perovskite SrNbO2N: theory against experiment

Band gap. Calculations give 0.28 eV with vdW-DF, 0.32 eV with PBEsol, 0.53 eV with MS2, 1.39 eV with HSE06, 0.35 eV with vdW-DF3-opt2, 2.08 eV with revPBE0 and 0.61 eV with r2SCAN. Measurements give 1.8 eV (perovskite, powder, UV-vis diffuse reflectance spectroscopy).